When LaMnGe (P4/nmm) is measured, the ordered moment is 2.41 μB (for Mn, 280 K, neutron powder diffraction). At the r2SCAN+SOC level, LaMnGe (lanthanum manganese germanide) (No. 59) (spins up-up-down-down) shows a density of states within about 0.4 eV of the Fermi energy of 0.769 states/eV per atom, a maximum site-projected spin moment of 3.336 μ_B and a maximum on-site orbital magnetic moment (absolute value) of 0.002 μ_B.
According to PBEsol, Cm3CdO4 (No. 166) (remark: doubtful) has a density of states within about 0.4 eV of the Fermi energy of 0.570 states/eV per atom.
According to PBEsol, the Hf-Rh compound HfRh (No. 51) (on the lattice of NbRh) has a density of states within about 0.4 eV of the Fermi energy of 0.674 states/eV per atom.
At the MS2 level, Ge1 Si8 Sn3 (No. 8) shows a density of states within about 0.4 eV of the Fermi energy of 0.089 states/eV per atom.
At the PBEsol+SOC level, the Fe-Pt compound Fe5Pt4 (No. 139) (spins alternating (001) planes) shows a density of states within about 0.4 eV of the Fermi energy of 1.226 states/eV per atom, a maximum site-projected spin moment of 2.415 μ_B, a maximum on-site orbital magnetic moment (absolute value) of 0.062 μ_B and a ΔE relative to the FM-initialized calculation of 56.19 meV per Fe atom.
At the r²SCAN level, Nb3AlN2 (P63/mmc) shows a density of states within about 0.4 eV of the Fermi energy of 0.572 states/eV per atom, an arithmetic mean of the Voigt and Reuss shear moduli of 96.61 GPa, a VRH Young's modulus of 252.5 GPa, an elastic stiffness coefficient c11 of 313.9 GPa, an elastic stiffness coefficient c12 of 168.3 GPa and an elastic stiffness coefficient c13 of 161.9 GPa.
At the PBEsol level, Fe6AlSnC2 (P4/mmm) (P4/mmm order with 33% unlike pairs) (remark: doubtful) shows a density of states within about 0.4 eV of the Fermi energy of 1.012 states/eV per atom, a DOS spin polarization near E_F of -18.35 %, a maximum site-projected spin moment of 0.930 μ_B and an energy per atom referenced to the Fm-3m atomic arrangement of -8.328 meV per atom.
At the HSE03 level, MgLaYAl (F-43m) shows a density of states within about 0.4 eV of the Fermi energy of 0.580 states/eV per atom.
At the PBEsol level, Li3Au8 (C2/m) (on the lattice of Pd3Au8) shows a density of states within about 0.4 eV of the Fermi energy of 0.260 states/eV per atom.
At the AM05 level, the Cr-Pt-Ga compound CrPt2Ga (No. 123) shows a density of states within about 0.4 eV of the Fermi energy of 0.413 states/eV per atom and a maximum site-projected spin moment of 3.459 μ_B.
At the BEEF-vdW level, W2CrTe4Se2 (P3m1) (no spin) shows a density of states within about 0.4 eV of the Fermi energy of 0.417 states/eV per atom.
According to r²SCAN, Ca3Mo2O7 (calcium molybdenum oxide) (No. 139) (on the lattice of Ca3Mn2O7) has a density of states within about 0.4 eV of the Fermi energy of 0.331 states/eV per atom.
At the AM05 level, CaGaAl (P63/mmc) (on the lattice of CaGaSn) shows a density of states within about 0.4 eV of the Fermi energy of 0.490 states/eV per atom.
According to HSE06, TiAl2 (I41/amd) has a density of states within about 0.4 eV of the Fermi energy of 0.311 states/eV per atom.
According to PBEsol, BaTiRuO6 (barium titanium ruthenium oxide) (No. 162) (at 4.5 GPa) has a density of states within about 0.4 eV of the Fermi energy of 0.698 states/eV per atom.
At the PBEsol level, the Fe-Au-Cu compound FeAu9Cu2 (No. 123) shows a density of states within about 0.4 eV of the Fermi energy of 0.563 states/eV per atom, a DOS spin polarization near E_F of -54.49 % and a maximum site-projected spin moment of 3.059 μ_B.
According to r2SCAN+SOC, Sc2Ti2BiSb (scandium titanium bismuth antimonide) (No. 65) has a density of states within about 0.4 eV of the Fermi energy of 1.071 states/eV per atom.
According to BEEF-vdW, Ta2VSnSe8 (tantalum vanadium tin selenide) (No. 156) has a density of states within about 0.4 eV of the Fermi energy of 0.485 states/eV per atom, a DOS spin polarization near E_F of 33.53 % and a maximum site-projected spin moment of 1.308 μ_B.
According to PBEsol, ordered PtGe1.5Si0.5 (No. 39) has a density of states within about 0.4 eV of the Fermi energy of 0.294 states/eV per atom.
At the r2SCAN-L level, As1 C1 Nb1 Zr1 (No. 156) shows a density of states within about 0.4 eV of the Fermi energy of 0.324 states/eV per atom.
According to v2-sregTM, Nb3CrC2N2 (P3m1) (spins alternating (10-10) planes) has a density of states within about 0.4 eV of the Fermi energy of 0.453 states/eV per atom and a maximum site-projected spin moment of 1.572 μ_B.
According to PBEsol, Ag1 As1 Bi2 Si2 (No. 9) has a density of states within about 0.4 eV of the Fermi energy of 0.241 states/eV per atom.
According to LDA, Hf6 P3 S2 Se4 (No. 12) has a density of states within about 0.4 eV of the Fermi energy of 0.283 states/eV per atom.
According to LDA (VWN), the Co-Au compound Co4Au5 (No. 139) (no spin) has a density of states within about 0.4 eV of the Fermi energy of 2.099 states/eV per atom.